Calculated properties

Within DFT (r2SCAN), CoNi2Ga3 [P-3m1] is found to have a largest local moment of 1.26 Bohr magnetons, a volume magnetization μ0M of 0.00 T, an absolute spin polarisation at the Fermi level of 0.0 % and an energy of the lowest non-ferromagnetic order relative to the ferromagnetic state of -9 meV per magnetic atom.

Within r2SCAN+rVV10, the (0001) HgTa2O6 surface [P-31m] is found to have a surface energy per unit area of 0.68 J m⁻².

Within DFT (r2SCAN), CdBe2SiSe5 [P1] is found to have a heat of formation of -0.69 eV/atom.

Within our DFT code (LDA), the −3% strained Si-terminated 3C-SiC(111) surface functionalized with ⅔ CN and ⅓ CH3 is found to have an energy of grafting of 0.261 eV per site, an ionization potential of 8.95 eV and an electron affinity (EA) of 7.87 eV.

ZnSbAsO6 [P312] was studied in NEVPT2, where its Ni(II) ³T2 crystal-field band energy equals 0.69 eV, its d–d excitation energy to the ³T_1(F) state of nickel(II) equals 1.18 eV and its ligand-field excitation energy to the ³T_1(P) state of nickel(II) equals 2.92 eV.

ThTe3 [P21/m] was studied in r2SCAN+rVV10, where its D_calc equals 7.15 g/cc, its decomposition energy (negative if stable) equals -24 meV per atom and its cohesive energy (E_coh) equals 4.63 eV/atom. In experiments on it, the density is 7.44 g/cm³ (monoclinic, X-ray).

Within r2SCAN+rVV10, NbVO5 [Pnma] is found to have a heat of formation of -2.72 eV/atom.

Within r2SCAN+rVV10, the (100) Th3SnB surface [Pm-3m] is found to have a surface energy per unit area of 1.12 J m⁻².

Within DFT (r2SCAN), MnP-type PdGe is found to have an atomic volume of 16.1 A^3/atom. In experiments on it, the volume is 15.75 Å³/atom (diffraction).

AgAl5S8 [P4332] was studied in r2SCAN+rVV10, where its atomic volume equals 18.3 A^3/atom.

Within r2SCAN+rVV10, Heusler YbPd2Pb (remark: the magnetic order is undecided) is found to have a largest local moment of 0.39 Bohr magnetons, a volume magnetization μ0M of 0.06 T, an absolute spin polarisation at the Fermi level of 71 % and an energy of the lowest non-ferromagnetic order relative to the ferromagnetic state of 2 meV per magnetic atom.

Ba2LaPt2 [P-3m1] was studied in DFT (LDA), where its net spin moment equals 0.00 μ_B/atom.

Within VASP (RPBE), Cu on Ru(0001) at 70 °C and 10 Pa with −1% applied strain (remark: counted from water less hydrogen) is found to have a ΔE_O of 0.81 eV.

Within hybrid DFT (HSE06), MgCdP2O7 [P21/c] is found to have a net spin moment of 0.00 μ_B/atom.

LaPaO4 [I41/amd] was studied in DFT (r2SCAN), where its mean surface energy of the equilibrium morphology equals 0.75 J m⁻², its flatness of the crystal's equilibrium form equals 1.02, its elongation of the equilibrium crystal habit equals 1, its Wulff crystal sphericity equals 0.85 and its formation energy at a particle size of 5 nm equals -3.859 eV/atom.

Within r2SCAN+rVV10, averaged at 300 K, ilmenite-type CaSnO3 is found to have a mean hole effective mass mh* of 3.46 m0.

the (001) Ta7Mo2In surface [P4/nmm] was studied in r2SCAN+rVV10, where its surface energy per unit area equals 0.52 J m⁻².

BaCa2Au3 [Cmcm] was studied in DFT-PBE, where its D_calc equals 7.72 g/cc, its decomposition energy (negative if stable) equals 38 meV per atom, its cohesive energy (E_coh) equals 3.23 eV/atom and its DOS(EF) equals 0.47 per eV per atom.

Hg-doped Al18Ga12In6N36 was studied in VASP (PBE), where its energy of the defect level above the VB edge equals 0.5846 eV, its activation energy for hole capture equals 0.377 eV and its radiative electron-capture coefficient Cn equals 0.590 10⁻¹³ cm³/s.

Within our DFT code (PBE), the Ir-first type-A CoSi2 contact to 3 × 10²⁰ cm⁻³ doped Si with 1/3 monolayer of Al in atomic plane 0 is found to have a work per unit area to separate the interface into two free surfaces of 2.53 J m⁻², a depth of the Fermi level in the slab's own bands of 0.011 eV and a log10 of the p-type specific contact resistivity of -8.38 Ω cm².

Within our DFT code (LDA), dilute Ta in Cu (410 °C, −0.8 GPa) (remark: positive pressure is hydrostatic tension) is found to have a solute relaxation volume of 8.17 Å3, an attempt rate of 4.21 THz, an activation energy for solute diffusion of 2.03 eV and a decimal logarithm of the solute diffusion coefficient in square centimetres per second of -17.03.

Ca3BN3 [P63/m] was studied in hybrid DFT (HSE06), where its theoretical bandgap equals 2.30 eV.

YScNi [P-62m] was studied in BEEF-vdW, where its D_calc equals 4.97 g/cc and its DOS(EF) equals 1.11 per eV per atom.

Within DFT-PBEsol, HfNF [P21/c] is found to have a D_calc of 9.53 g/cc.